Simulation summary

- HfO2, (110) film, about 11 Å thick: HSE06 computed band gap 5.20 eV
- Ga8P4AsNSb2 (Cm): r2SCAN mean distance from As to its 4 nearest neighbours 2.486 Å, mean distance from N to its 4 nearest neighbours 2.114 Å
- TaPt (#63): EAM (force field) (remark: without LO-TO splitting) highest zone-center phonon frequency 142 cm⁻¹
- RbAuCl₄ (#15), platinum-on-gold substitution, 1/6 substitution: HSE06 computed widest gap near the Fermi level 1.488 eV, computed gap between filled and empty levels 1.488 eV, net spin moment of the cell 1 μB, largest spin moment on one atom 0.548 μB [experiment: undoped RbAuCl4 (layered ABX4 type, monoclinic, C2/c): optical gap = 2.37 eV (powder absorption spectroscopy)]
- ScAu2Al (Fm-3m), neutral Al vacancy, 32-atom cell, from the pure elements: HSE06 (remark: doubtful: it includes the strain energy of another functional's geometry) formation energy 1.99 eV
- CaMgSc₂Zn₄(101̄0) surface (#166), 5.4 Å thick film: HSE06 computed band gap 0.00 eV
- MnFe₂CoNi₂ (#99): PET-OMat-S (machine-learned potential) volume 11.0 Å³ per atom
- Sc₃ZrO₆ (#11), neutral scandium monovacancy (site 1 of 3), 40 atoms per supercell: r2SCAN mean outward shift of the defect site's first shell of neighbours 0.196 Å, largest shift of a host atom 0.258 Å
- GdPdBi, film with its surfaces parallel to the (110) planes, thickness ≈ 12 Å, La substituted for the outermost Gd: PBEsol mean distance to the nearest neighbour 2.828 Å, height between the outermost atoms 9.706 Å, distance from a replaced site to the nearest atom of the rest of the film 2.900 Å
- TiMo₂S₃Se₃ (#8), two-dimensional structure, layer count 1: r2SCAN+D3(BJ) computed band gap 0.34 eV
- CaLaCo₄P₄(1 0 1) surface (#123), 3.5 Å thick film: PBEsol density of states within about 0.2 eV of the Fermi level 0.803 states/eV per atom, spin polarisation near the Fermi level -29.91 %, largest spin moment on one atom 0.794 μB
- ordered ScAs₀.₂₅Sb₀.₇₅ (#65), bismuth-on-arsenic substitution, 1/4 substitution: HSE06 (remark: doubtful: it includes the strain energy of another functional's geometry) substitution energy 1.33 eV